DFT results

Cr<sub>5</sub>Rb<sub>4</sub>O<sub>12</sub> (P1); r2SCAN; largest on-site spin moment: 2.920 μB
EuCu5Ni4Sn4 (I4/mcm); PBE+U; calculated E<sub>g</sub> sampled on the k-grid (possibly larger than the full-zone gap, set to 0 when less than 0.1 eV): 0.00 eV
Li2NbOsO6 (R-3); rSCAN (remark: doubtful: it includes the strain energy of another functional's geometry); ΔE<sub>f</sub>: -2.14 eV per atom
3C-carborundum, +2% biaxial strain in the (111) plane, other dimensions held; PBE (remark: without LO-TO splitting); top zone-centre optical mode: 761 cm⁻¹ [observed: unstrained SiC (3C (zinc blende), F-43m): highest zone-centre phonon = 797.5 cm⁻¹ (292 K, FTIR reflectance)]
TiSiC<sub>2</sub> (Cm), +1.6% biaxial strain in the (001) plane; PBE; harmonic average of the effective mass of holes over crystal directions: 0.937 m0; strain energy: 6.210 meV/atom; mean in-plane stress (negative in compression): 5.183 GPa
WMoS<sub>4</sub>, ultrathin sheet, +3% uniaxial strain in its plane, at right angles to a shortest lattice vector; PBE; E<sub>vac</sub> − E<sub>CBM</sub>: 4.32 eV
In4N3Sb (Pmm2); PBEsol; volume: 18.9 Å³/atom
WVN<sub>2</sub> (Imm2), -2% biaxial strain in the (010) plane; PET-OMAD-S (machine-learned potential); strain energy: 14.54 meV/atom; mean in-plane stress (negative in compression): -13.12 GPa
Co2PdSi6 (Immm); RPBE (remark: doubtful: it includes the strain energy of another functional's geometry); ΔE<sub>f</sub>: -0.33 eV per atom
NiFeCl<sub>4</sub> (Cmmm); PBEsol; volume: 18.2 Å³/atom
SnZn<sub>2</sub>SiO<sub>6</sub> (R3), +2.4% biaxial strain in the (0001) plane, other dimensions held; rigid-ion Morse (force field); strain energy: 15.53 meV/atom; mean in-plane stress (negative in compression): 9.504 GPa
MnP-type palladium monosilicide, at 1.5 GPa; r2SCAN; electronic DOS in a window of about ±0.2 eV centered on the Fermi energy: 0.222 states/eV per atom
PbCdS2 (R3m); HSE06@PBE; calculated electronic band gap: 1.99 eV
Al<sub>2</sub>GaNAs<sub>2</sub> (P3m1); PET-MAD-S 1.6 (machine-learned potential) (remark: without LO-TO splitting); top zone-centre optical mode: 587 cm⁻¹
AlGa<sub>2</sub>Mn (Fm-3m), on the lattice of MnPt2Al; rSCAN; electronic DOS in a window of about ±0.2 eV centered on the Fermi energy: 0.414 states/eV per atom; average v<sub>F</sub>: 7.835 10⁵ m/s; spin polarisation near the Fermi level: -32.93 %; largest on-site spin moment: 3.773 μB
CoMnBe<sub>2</sub> (Fm-3m); PBEsol; lowest ω<sub>opt</sub>(Γ) (< 0 if imaginary): 253.7 cm⁻¹
NbW2CN2 (P-6m2); PBEsol; ρλ product along [001]: 12.66 10⁻¹⁶ Ω m²
BaLaZr2O6 (Fm-3m); LDA; calculated electronic band gap: 0.00 eV
FeBi<sub>2</sub>RuO<sub>6</sub> (C2/m); r2SCAN; total magnetic moment per atom: 0.57 μB per atom
MgCdC<sub>2</sub>S<sub>6</sub> (R-3); PBE; average electron effective mass: 0.51 m0
In<sub>6</sub>P<sub>5</sub>As (C222), +3% biaxial strain in the (001) plane, other dimensions held; GFN1-xTB (tight binding); strain energy: 19.46 meV/atom; mean in-plane stress (negative in compression): 3.637 GPa
ZrMgCSe (P3m1); PBE (remark: without LO-TO splitting); top zone-centre optical mode: 761 cm⁻¹
PtZrS<sub>2</sub>Se<sub>2</sub> (C2/m), +1% biaxial strain in the (100) plane; LDA; strain energy: 1.491 meV/atom; mean in-plane stress (negative in compression): 1.177 GPa
Ge<sub>3</sub>SnS<sub>2</sub>Te<sub>2</sub> (P4/mmm), at 1.5 GPa; LDA; volume: 23.1 Å³/atom
Co<sub>7</sub>MgO<sub>8</sub> (P3m1), +0.75% uniaxial strain along [0001]; PBE (remark: not the ground state); average transverse strain: -0.249 %
Pr<sub>3</sub>BePSe<sub>4</sub> (P-43m), at 1 GPa; r2SCAN+D4; total magnetic moment per atom: 0.66 μB per atom
tellurium-I; PBE+D3; VRH shear modulus G: 20.71 GPa; isotropic Young's modulus in the Voigt–Reuss–Hill (VRH) scheme: 50.79 GPa; elastic stiffness coefficient c<sub>11</sub>: 47.14 GPa; elastic stiffness coefficient c<sub>12</sub>: 11.38 GPa; elastic stiffness coefficient c<sub>13</sub>: 26.06 GPa; elastic stiffness coefficient c<sub>33</sub>: 73.43 GPa [observed: shear modulus = 15.4 GPa, Young's modulus = 41.2 GPa (A8), C11 = 32.6 GPa (at room temperature, on a single crystal), C12 = 9.1 GPa (single crystal), C13 = 25 GPa (single crystal, 295 K, sound velocity), C33 = 72 GPa]
GeSiO<sub>4</sub> (I-4m2); rigid-ion Morse (force field); lowest ω<sub>opt</sub>(Γ) (< 0 if imaginary): 250.6 cm⁻¹
Ta3Mn3Sb2 (Pmm2); PBE; ΔE<sub>f</sub>: 0.11 eV per atom
GeSi<sub>2</sub>N<sub>4</sub> (P2<sub>1</sub>/m), +2% biaxial strain in the (001) plane, other dimensions held; HSE06@PBE; calculated minimum direct band gap: 4.740 eV
β-Mn2V2O7 (C2/m), +2% biaxial strain in the (100) plane; PBE; total magnetic moment per atom: 0.91 μB per atom
cinnabar mercuric telluride; PBE+D3 (remark: without LO-TO splitting); top zone-centre optical mode: 172 cm⁻¹ [observed: HgTe (zinc blende, F-43m): highest zone-centre phonon = 116 cm⁻¹ (film, 1.5 K, resonant Raman scattering)]